{"compound": "Cs2CuInO2", "space_group": "C2/m, #12", "method": "PBEsol", "remark": "without LO-TO splitting", "highest Γ-point phonon frequency [cm-1]": 554}
{"compound": "Hf2PtNiSn2", "space_group": "R3m", "method": "MACE-MPA-0 (machine-learned potential)", "remark": "without LO-TO splitting", "highest Γ-point phonon frequency [cm-1]": 215}
{"compound": "CaCd2P2", "space_group": "P-3m1, #164", "system": "at 1.5 GPa", "method": "PBEsol", "remark": "without LO-TO splitting", "highest Γ-point phonon frequency [cm-1]": 261}
{"compound": "Mg2N4SiSn", "space_group": "I-4, #82", "system": "-0.75% uniaxial strain along [100]", "method": "LDA", "remark": "without LO-TO splitting", "highest Γ-point phonon frequency [cm-1]": 784}
{"compound": "BrNaPSc", "space_group": "R3m, #160", "method": "PBE", "remark": "without LO-TO splitting", "highest Γ-point phonon frequency [cm-1]": 308}
{"compound": "SnSiC2", "space_group": "P-4m2", "system": "on the lattice of TiSiC2", "method": "PBE", "remark": "without LO-TO splitting", "highest Γ-point phonon frequency [cm-1]": 785}
{"compound": "tetradymite-type Sb2SeTe2", "system": "+0.75% uniaxial strain along [11-20]", "method": "SevenNet-0+D3(BJ) (machine-learned potential)", "remark": "without LO-TO splitting", "highest Γ-point phonon frequency [cm-1]": 176, "experimental value": "unstrained Sb2SeTe2 (rhombohedral tetradymite-type, R-3m): highest zone-centre phonon = 168 cm⁻¹ (300 K, polarised micro-Raman)"}
{"compound": "1T-Se2Ta", "method": "PBE+D3(BJ)", "remark": "without LO-TO splitting", "highest Γ-point phonon frequency [cm-1]": 268}
{"compound": "HfIn3N4", "space_group": "Pm-3m, #221", "method": "MACE-MPA-0 (machine-learned potential)", "remark": "without LO-TO splitting", "highest Γ-point phonon frequency [cm-1]": 400}
{"compound": "HfZrO4", "space_group": "P-4m2", "system": "-1% uniaxial strain along [001]", "method": "PBEsol", "remark": "without LO-TO splitting", "highest Γ-point phonon frequency [cm-1]": 665}
{"compound": "Hg6SSe3Te2", "space_group": "P3m1, #156", "method": "PET-OMat-S+D3(BJ) (machine-learned potential)", "remark": "without LO-TO splitting", "highest Γ-point phonon frequency [cm-1]": 247}
{"compound": "HgTe", "space_group": "P3221, #154", "system": "+0.5% biaxial strain in the (0001) plane", "method": "PBE", "remark": "without LO-TO splitting", "highest Γ-point phonon frequency [cm-1]": 169, "experimental value": "HgTe (zinc blende, F-43m): highest zone-centre phonon = 116 cm⁻¹ (film, 1.5 K, resonant Raman scattering)"}
{"compound": "HgMgSeTe", "space_group": "R3m, #160", "method": "CHGNet 0.3.0+D3(BJ) (machine-learned potential)", "remark": "doubtful: it relaxed to a cell whose proportions differ from the given one's by over 8%; without LO-TO splitting", "highest Γ-point phonon frequency [cm-1]": 223}
{"compound": "CaHf2O6Pb", "space_group": "P4/mmm, #123", "method": "SevenNet-l3i5 (machine-learned potential)", "remark": "without LO-TO splitting", "highest Γ-point phonon frequency [cm-1]": 768}
{"compound": "GeSi2Sn", "space_group": "P3m1, #156", "method": "PBE", "remark": "without LO-TO splitting", "highest Γ-point phonon frequency [cm-1]": 434}
{"compound": "C2HfSi", "space_group": "P63mc, #186", "method": "PET-OMAD-S (machine-learned potential)", "remark": "without LO-TO splitting", "highest Γ-point phonon frequency [cm-1]": 827}
{"compound": "purple gold (Al2Au)", "system": "+1.6% uniaxial strain along [001]", "method": "PET-OMat-S (machine-learned potential)", "remark": "without LO-TO splitting", "highest Γ-point phonon frequency [cm-1]": 239}
{"compound": "BiAsSeTe2", "space_group": "R3m", "method": "PBE+D3(BJ)", "remark": "without LO-TO splitting", "highest Γ-point phonon frequency [cm-1]": 191}
{"compound": "AlGaIn2S6", "space_group": "P-6m2, #187", "method": "SevenNet-l3i5 (machine-learned potential)", "remark": "without LO-TO splitting", "highest Γ-point phonon frequency [cm-1]": 420}
{"compound": "C6Y", "space_group": "P63/mmc, #194", "method": "PBEsol", "remark": "without LO-TO splitting", "highest Γ-point phonon frequency [cm-1]": 1530}
{"compound": "Fe2IP", "space_group": "R-3m, #166", "method": "MACE-MPA-0 (machine-learned potential)", "remark": "without LO-TO splitting", "highest Γ-point phonon frequency [cm-1]": 304}
{"compound": "SnSi5", "space_group": "P3m1", "method": "PBEsol", "remark": "without LO-TO splitting", "highest Γ-point phonon frequency [cm-1]": 481}
{"compound": "AlB2-type HfB2", "space_group": "P6/mmm", "method": "vdW-DF-cx", "remark": "without LO-TO splitting", "highest Γ-point phonon frequency [cm-1]": 818}
{"compound": "wurtzite BN", "method": "PBEsol", "remark": "without LO-TO splitting", "highest Γ-point phonon frequency [cm-1]": 1119, "experimental value": "BN (hexagonal layered (h-BN), P63/mmc): highest zone-centre phonon = 1365 cm⁻¹ (powder, Raman spectroscopy)"}
{"compound": "GaIn3SSe3", "space_group": "P3m1, #156", "method": "PET-OMAD-S+D3(BJ) (machine-learned potential)", "remark": "without LO-TO splitting", "highest Γ-point phonon frequency [cm-1]": 285}
{"compound": "MgS4Zn3", "space_group": "P3m1, #156", "method": "r²SCAN+D3(BJ)", "remark": "without LO-TO splitting", "highest Γ-point phonon frequency [cm-1]": 403}
{"compound": "Cd3S3SeZn", "space_group": "R3m, #160", "method": "PBEsol", "remark": "without LO-TO splitting", "highest Γ-point phonon frequency [cm-1]": 287}
{"compound": "Nb3VC2", "space_group": "P3m1", "system": "+1.5% shear strain between [1-100] and [11-20]", "method": "PBE", "remark": "without LO-TO splitting", "highest Γ-point phonon frequency [cm-1]": 641}
{"compound": "Pb2SSeTe2", "space_group": "C2/m, #12", "method": "SevenNet-0 (machine-learned potential)", "remark": "without LO-TO splitting", "highest Γ-point phonon frequency [cm-1]": 199}
{"compound": "MgSr", "space_group": "Pm-3m, #221", "method": "LDA", "remark": "without LO-TO splitting", "highest Γ-point phonon frequency [cm-1]": 175}
{"compound": "CuPt-ordered GaInSb2", "space_group": "R3m, #160", "method": "PBE", "remark": "without LO-TO splitting", "highest Γ-point phonon frequency [cm-1]": 200}
{"compound": "HgMg2O4Zn", "space_group": "P4mm, #99", "method": "r2SCAN", "remark": "without LO-TO splitting", "highest Γ-point phonon frequency [cm-1]": 582}